Calculated properties

## hexagonal europium platinum nickel germanide (EuPt2NiGe2) [#194]
PBE+U results
cell volume per atom: 18.7 Å³ per atom

## Cd5S2Se2Te [I-4m2], -4.5% uniaxial strain along [001]
PET-OMat-S (machine-learned potential) results
minimum optical phonon frequency ω_min at the Γ point (imaginary modes negative): 32.56 1/cm

## monoclinic ordered Sn0.2Ge0.8Te [#8]
r2SCAN results
lattice parameter along the a axis: 7.355 Å
b-axis length: 21.26 Å
unit-cell edge length c: 4.443 Å
ρ: 5.976 g/cc
average distance from each atom to its closest neighbor: 2.837 Å
cell angle beta (conventional cell): 123.1 degrees

## marcasite-type RuSb2
r²SCAN+rVV10 results
calculated bandgap: 0.16 eV
experiment: band gap 0.29 eV (orthorhombic marcasite-type, single crystal, electrical resistivity)

## orthorhombic As3Ga4In4Sb5 [#25]
PBEsol results
cell volume per atom: 29.2 Å³ per atom

## BiBrInP, nanosheet, +4% biaxial strain in its plane
LDA results
remark: doubtful: the gap is so narrow that the bands may be crossed or inverted
calculated bandgap: 0.10 eV

## ScAl2P3 [P-6m2]
PBE results
average DOS within approximately ±0.2 eV of the Fermi level: 0.184 states/eV per atom

## monoclinic bismuth manganese gallium oxide (Bi4MnGa7O18) [#3]
PBE+U results
E_form: -2.05 eV atom⁻¹